DFT-r2SCAN predicts that YRhGa (Pnma) has a frequency of the highest optical mode at q = 0 neglecting LO–TO splitting of 202 cm-1, a frequency of the lowest-lying optical mode of 61 cm-1 and a frequency of Y vibrating in phase with its periodic images of 139 cm-1.
DFT-r2SCAN predicts that Ca2Cu17 (R-3m) has a frequency of the highest optical mode at q = 0 neglecting LO–TO splitting of 287 cm-1, a frequency of the lowest-lying optical mode of 69 cm-1 and a frequency of Ca vibrating in phase with its periodic images of 174.6 cm-1.
DFT-r2SCAN gives rhombohedral SmOF a frequency of the highest optical mode at q = 0 neglecting LO–TO splitting of 473 cm-1, a phonon frequency ω of the strongest Raman-active mode with 120 < ω < 400 cm⁻¹ of 190 cm-1, a scattering efficiency S of the strongest band at Raman shifts from 120 to 400 cm⁻¹ of 36.2 10⁻⁹ per cm and steradian, a Raman area ratio A_peak/A_total (strongest peak within 120–400 cm⁻¹ over full spectrum) of 13 % and a total Raman scattering efficiency in the 120–400 cm⁻¹ range (excluding LO modes) of 58.5 10⁻⁹ per cm and steradian.
DFT-r2SCAN predicts that La3ErO6 (R-3) has a frequency of the highest optical mode at q = 0 neglecting LO–TO splitting of 567 cm-1, a phonon frequency ω of the strongest Raman-active mode with 120 < ω < 400 cm⁻¹ of 284 cm-1, a scattering efficiency S of the strongest band at Raman shifts from 120 to 400 cm⁻¹ of 153.9 10⁻⁹ per cm and steradian, a Raman area ratio A_peak/A_total (strongest peak within 120–400 cm⁻¹ over full spectrum) of 29 % and a total Raman scattering efficiency in the 120–400 cm⁻¹ range (excluding LO modes) of 478.2 10⁻⁹ per cm and steradian.
DFT-r2SCAN gives Ca3Mg2Zn9 (Immm) a frequency of the highest optical mode at q = 0 neglecting LO–TO splitting of 266 cm-1, a frequency of the lowest-lying optical mode of 64 cm-1 and a frequency of Ca vibrating in phase with its periodic images of 166.5 cm-1.
DFT-r2SCAN predicts that LaRuGe2 (P21/m) has a frequency of the highest optical mode at q = 0 neglecting LO–TO splitting of 283 cm-1, a frequency of the lowest-lying optical mode of 69 cm-1 and a frequency of La vibrating in phase with its periodic images of 105.1 cm-1.
r²SCAN+U gives SrV2O5 (Pmmn) a frequency of the highest optical mode at q = 0 neglecting LO–TO splitting of 946 cm-1.
DFT-r2SCAN predicts that YGe3 (Cmcm) has a frequency of the highest optical mode at q = 0 neglecting LO–TO splitting of 257 cm-1, a frequency of the lowest-lying optical mode of 56 cm-1 and a frequency of Y vibrating in phase with its periodic images of 146.8 cm-1.
DFT-r2SCAN gives Hf2Ni3P3 (Pnma) a frequency of the highest optical mode at q = 0 neglecting LO–TO splitting of 435 cm-1, a frequency of the lowest-lying optical mode of 67 cm-1 and an RMS phonon frequency of 249.7 cm-1.
Experiment gives Mg4Ta2O9 (P-3c1) a highest zone-centre phonon of 823 cm⁻¹ (powder, 84 K, Raman scattering). DFT-r2SCAN predicts that corundum-type Mg4Ta2O9 (P-3c1) has a frequency of the highest optical mode at q = 0 neglecting LO–TO splitting of 818 cm-1, a scattering efficiency S of the strongest band at Raman shifts from 120 to 400 cm⁻¹ of 19.0 10⁻⁹ per cm and steradian, a Raman area ratio A_peak/A_total (strongest peak within 120–400 cm⁻¹ over full spectrum) of 7 % and a total Raman scattering efficiency in the 120–400 cm⁻¹ range (excluding LO modes) of 72.7 10⁻⁹ per cm and steradian.
DFT-r2SCAN gives Ca2VO3 (P-3m1) a frequency of the highest optical mode at q = 0 neglecting LO–TO splitting of 513 cm-1, an IR intensity ratio I_max/ΣI of 37 %, an IR intensity of the strongest mode of 1389 km/mol per formula unit, a volume-normalized sum of all IR mode intensities of 51.49 km/mol per Å³ and a strongest IR peak wavenumber of 413 cm-1.
DFT-r2SCAN gives LiAl2NbO6 (R3) a frequency of the highest optical mode at q = 0 neglecting LO–TO splitting of 826 cm-1, a phonon frequency ω of the strongest Raman-active mode with 700 < ω < 1400 cm⁻¹ of 826 cm-1, a scattering efficiency S of the strongest band at Raman shifts from 700 to 1400 cm⁻¹ of 95.1 10⁻⁹ per cm and steradian, a Raman area ratio A_peak/A_total (strongest peak within 700–1400 cm⁻¹ over full spectrum) of 27 % and a total Raman scattering efficiency in the 700–1400 cm⁻¹ range (excluding LO modes) of 95.1 10⁻⁹ per cm and steradian.
r²SCAN+rVV10 predicts that Ga4TeSe3 (P63mc) has a frequency of the highest optical mode at q = 0 neglecting LO–TO splitting of 303 cm-1, a scattering efficiency S of the strongest band at Raman shifts from 700 to 1400 cm⁻¹ of 0.0 10⁻⁹ per cm and steradian and a total Raman scattering efficiency in the 700–1400 cm⁻¹ range (excluding LO modes) of 0.0 10⁻⁹ per cm and steradian.
DFT-r2SCAN predicts that BaAu3Zn2 (Cmcm) has a frequency of the highest optical mode at q = 0 neglecting LO–TO splitting of 204 cm-1, a frequency of the lowest-lying optical mode of 46 cm-1 and a frequency of Ba vibrating in phase with its periodic images of 76.4 cm-1.
As measured, BAs (F-43m) has a highest zone-centre phonon of 698 cm⁻¹ (zinc blende, single crystal, 294 K, Raman spectroscopy). DFT-r2SCAN predicts that c-BAs has a frequency of the highest optical mode at q = 0 neglecting LO–TO splitting of 698 cm-1, a scattering efficiency S of the strongest band at Raman shifts from 700 to 1400 cm⁻¹ of 0.0 10⁻⁹ per cm and steradian and a total Raman scattering efficiency in the 700–1400 cm⁻¹ range (excluding LO modes) of 0.0 10⁻⁹ per cm and steradian.
DFT-r2SCAN predicts that ScVP (Pnma) has a frequency of the highest optical mode at q = 0 neglecting LO–TO splitting of 385 cm-1, a frequency of the lowest-lying optical mode of 166 cm-1 and an RMS phonon frequency of 276.9 cm-1.
r²SCAN+rVV10 predicts that Ag2ZnBr2Cl2 (Pmn21) has a frequency of the highest optical mode at q = 0 neglecting LO–TO splitting of 302 cm-1, a phonon frequency ω of the strongest Raman-active mode with 120 < ω < 400 cm⁻¹ of 191 cm-1, a scattering efficiency S of the strongest band at Raman shifts from 120 to 400 cm⁻¹ of 82.6 10⁻⁹ per cm and steradian, a Raman area ratio A_peak/A_total (strongest peak within 120–400 cm⁻¹ over full spectrum) of 17 % and a total Raman scattering efficiency in the 120–400 cm⁻¹ range (excluding LO modes) of 275.0 10⁻⁹ per cm and steradian.
r²SCAN+U predicts that CuZn2(AsO4)2 (P-1) has a frequency of the highest optical mode at q = 0 neglecting LO–TO splitting of 870 cm-1, an IR intensity ratio I_max/ΣI of 18 %, an IR intensity of the strongest mode of 1206 km/mol per formula unit, a volume-normalized sum of all IR mode intensities of 42.35 km/mol per Å³ and a strongest IR peak wavenumber of 777 cm-1.
r²SCAN+U gives Li2Cu5Si4O14 (P-1) a frequency of the highest optical mode at q = 0 neglecting LO–TO splitting of 1015 cm-1, an IR intensity ratio I_max/ΣI of 13 %, an IR intensity of the strongest mode of 2169 km/mol per formula unit and a volume-normalized sum of all IR mode intensities of 59.74 km/mol per Å³.
DFT-r2SCAN predicts that LaIrGe2 (Cmcm) has a frequency of the highest optical mode at q = 0 neglecting LO–TO splitting of 241 cm-1, a frequency of the lowest-lying optical mode of 53 cm-1 and a frequency of La vibrating in phase with its periodic images of 99.4 cm-1.
DFT-r2SCAN gives TiV2C2 (Immm) a frequency of the highest optical mode at q = 0 neglecting LO–TO splitting of 694 cm-1, a frequency of the lowest-lying optical mode of 222 cm-1 and an RMS phonon frequency of 465 cm-1.
DFT-r2SCAN gives CsH2PO3 (P21/c) a frequency of the highest optical mode at q = 0 neglecting LO–TO splitting of 3056 cm-1, a phonon frequency ω of the strongest Raman-active mode with 700 < ω < 1400 cm⁻¹ of 1056 cm-1, a scattering efficiency S of the strongest band at Raman shifts from 700 to 1400 cm⁻¹ of 40.3 10⁻⁹ per cm and steradian, a Raman area ratio A_peak/A_total (strongest peak within 700–1400 cm⁻¹ over full spectrum) of 16 % and a total Raman scattering efficiency in the 700–1400 cm⁻¹ range (excluding LO modes) of 80.9 10⁻⁹ per cm and steradian.
r²SCAN+rVV10 gives PaCl4F (I4/m) a frequency of the highest optical mode at q = 0 neglecting LO–TO splitting of 356 cm-1, a phonon frequency ω of the strongest Raman-active mode with 120 < ω < 400 cm⁻¹ of 355 cm-1, a scattering efficiency S of the strongest band at Raman shifts from 120 to 400 cm⁻¹ of 480.9 10⁻⁹ per cm and steradian, a Raman area ratio A_peak/A_total (strongest peak within 120–400 cm⁻¹ over full spectrum) of 36 % and a total Raman scattering efficiency in the 120–400 cm⁻¹ range (excluding LO modes) of 791.2 10⁻⁹ per cm and steradian.
r²SCAN+U gives CuMg14ZnO16 (Cmmm) a frequency of the highest optical mode at q = 0 neglecting LO–TO splitting of 626 cm-1, an IR intensity ratio I_max/ΣI of 16 %, an IR intensity of the strongest mode of 3138 km/mol per formula unit, a volume-normalized sum of all IR mode intensities of 64.42 km/mol per Å³ and a strongest IR peak wavenumber of 388 cm-1.
DFT-r2SCAN predicts that YRh4Ge2 (Pnma) has a frequency of the highest optical mode at q = 0 neglecting LO–TO splitting of 280 cm-1, a frequency of the lowest-lying optical mode of 53 cm-1 and a frequency of Y vibrating in phase with its periodic images of 150.5 cm-1.
Experiment gives FeO (rock salt, Fm-3m) a highest zone-centre phonon of 320 cm⁻¹ (inelastic neutron scattering). r²SCAN+U predicts that FeO (Immm) has a frequency of the highest optical mode at q = 0 neglecting LO–TO splitting of 345 cm-1, an IR intensity ratio I_max/ΣI of 38 %, an IR intensity of the strongest mode of 478 km/mol per formula unit and a volume-normalized sum of all IR mode intensities of 62.46 km/mol per Å³.
DFT-r2SCAN predicts that BaCuInF7 (C2/c) has a frequency of the highest optical mode at q = 0 neglecting LO–TO splitting of 519 cm-1, an IR intensity ratio I_max/ΣI of 10 %, an IR intensity of the strongest mode of 212 km/mol per formula unit and a volume-normalized sum of all IR mode intensities of 14.48 km/mol per Å³.
DFT-r2SCAN predicts that Ti3SnO8 (P2) has a frequency of the highest optical mode at q = 0 neglecting LO–TO splitting of 804 cm-1, a scattering efficiency S of the strongest band at Raman shifts from 120 to 400 cm⁻¹ of 237.1 10⁻⁹ per cm and steradian, a Raman area ratio A_peak/A_total (strongest peak within 120–400 cm⁻¹ over full spectrum) of 9 % and a total Raman scattering efficiency in the 120–400 cm⁻¹ range (excluding LO modes) of 1306.7 10⁻⁹ per cm and steradian.
r²SCAN+rVV10 predicts that BaPd2In2 (P21/m) has a frequency of the highest optical mode at q = 0 neglecting LO–TO splitting of 172 cm-1, a frequency of the lowest-lying optical mode of 39 cm-1 and a frequency of Ba vibrating in phase with its periodic images of 82.4 cm-1.
DFT-r2SCAN predicts that Li2MnCrO4 (C2/m) has a frequency of the highest optical mode at q = 0 neglecting LO–TO splitting of 590 cm-1, an IR intensity ratio I_max/ΣI of 35 %, an IR intensity of the strongest mode of 1962 km/mol per formula unit, a volume-normalized sum of all IR mode intensities of 78.17 km/mol per Å³ and a strongest IR peak wavenumber of 466 cm-1.
DFT-r2SCAN predicts that RbLuMgS3 (Cmcm) has a frequency of the highest optical mode at q = 0 neglecting LO–TO splitting of 429 cm-1, an IR intensity ratio I_max/ΣI of 16 %, an IR intensity of the strongest mode of 298 km/mol per formula unit and a volume-normalized sum of all IR mode intensities of 12.02 km/mol per Å³.
DFT-r2SCAN gives Ca2CdN2 (I4/mmm) a frequency of the highest optical mode at q = 0 neglecting LO–TO splitting of 599 cm-1, a frequency of the lowest-lying optical mode of 122 cm-1 and an RMS phonon frequency of 276 cm-1.